crystal, space group, system, method, remark, result, experiment
intermetallic W5Ag, "Cmmm, No. 65", "biaxial ε_∥ = -2%, (001) plane", HSE06 hybrid DFT, -, lowest optical phonon at the zone centre (negative if imaginary) 73.99 cm⁻¹, -
CdZnSSe, "Pm, No. 6", -, r2SCAN meta-GGA, -, theoretical band gap 1.5 eV, "Cd0.5Zn0.5S0.5Se0.5 (wurtzite, P63mc): band gap 2.43 eV (film, 300 K, optical transmission)"
Pb3TeSe8, R-3m, -, HSE06 hybrid DFT, -, theoretical band gap 0.0 eV, -
Cd5ZnSSe5, "R3, No. 146", +1% biaxial (0001) strain at constant perpendicular cell length, DFT (PBEsol), -, lowest optical phonon at the zone centre (negative if imaginary) 37.69 cm⁻¹, -
intermetallic Ir4PdAuZn6, "I4/mmm, No. 139", under uniaxial strain of -1% in the [001] direction, HSEsol, -, theoretical band gap 0.0 eV, -
Ge2SnS3Se3, "P3m1, No. 156", -, rVV10, without LO-TO splitting, top optical phonon 333 cm-1, -
B7NAs6, "I-4m2, No. 119", in the unit cell of B7NP6, r²SCAN+D3(BJ), -, theoretical band gap 0.2 eV, -
calcium zinc silicide CaZnSi, "Imma, No. 74", -, DFT (PBEsol), -, bulk modulus 69 GPa, -
intermetallic Sc3Pd2Zn, "P4/mmm, No. 123", -, PET-OMat-S (machine-learned potential), without LO-TO splitting, top optical phonon 243 cm-1, -
BeAg2TiS4, I-42m, -, PBEsol+U, -, theoretical smallest direct gap 1.403 eV, -
cadmium zinc selenide CdZn5Se6, "P3m1, No. 156", in the unit cell of MgZn5Se6, DFT (PBEsol), doubtful, mean electronic relative permittivity 7.367; long-wavelength refractive index (mean over directions) 2.714, -
intermetallic Zr2RuHg, "P4/mmm, No. 123", -, DFT (PBEsol), -, density of states within about 0.2 eV of the Fermi level 0.707 states/eV per atom; mean Fermi velocity 3.352 10⁵ m/s, -
In4BiSb2Se, I-42m, -1% biaxial strain in the (100) plane, DFT (PBEsol), without LO-TO splitting, top optical phonon 169 cm-1, -
cesium silver iodide Cs2AgI, "R3m, No. 160", -, revTPSS, doubtful: it includes the strain energy of another functional's geometry, energy of formation -0.6 eV/atom, -
niobium arsenide, "I41md, No. 109", "biaxial ε_∥ = -2%, (110) plane", r2SCAN meta-GGA, -, strain normal to the (110) plane 0.879 %, -
intermetallic SrCo2Sn2, "I4/mmm, No. 139", -, r²SCAN-L, doubtful: it includes the strain energy of another functional's geometry, energy of formation -0.2 eV/atom, -
2H-tungsten ditelluride, -, under uniaxial strain of -0.8% in the [0001] direction, DFT-LDA, -, volume 24 Å³/atom, -
LiAg3I4, I-42m, +3% biaxial strain in the (001) plane, r2SCAN meta-GGA, -, lowest optical phonon at the zone centre (negative if imaginary) 26.24 cm⁻¹; mean electronic relative permittivity 4.130; long-wavelength refractive index (mean over directions) 2.032; birefringence (extraordinary less ordinary index) -0.045, -
In4AlAs3Sb2, "R3m, No. 160", "biaxial ε_∥ = -1.5%, (0001) plane", r2SCAN meta-GGA, -, lattice constant a 4.318 Å; lattice constant c 54.45 Å; density 5.409 g/cm³; mean distance to the nearest neighbour 2.642 Å; shortest distance from As to its first shell of neighbours 2.585 Å; longest distance from As to its first shell of neighbours 2.650 Å, -
rutile HfO2, P42/mnm, -1% biaxial strain in the (001) plane, PET-OMat-S (machine-learned potential), -, volume 13 Å³/atom, unstrained HfO2 (P21/c): volume 11.53 Å³/atom (diffraction)
KSeS7, "Cm, No. 8", -, rVV10, -, mean distance from the K site to its 6 nearest neighbours 3.199 Å, -
intermetallic BaSrCu2Ga2, "P-3m1, No. 164", in the unit cell of BaSrPd2Ga2, r2SCAN meta-GGA, -, theoretical band gap 0.0 eV, -
BaMgAuAg, R3m, -, DFT (PBEsol), -, bulk modulus 42 GPa, -
ZrCo2Si2, I4/mmm, -, LAK, -, density of states within about 0.2 eV of the Fermi level 0.394 states/eV per atom, -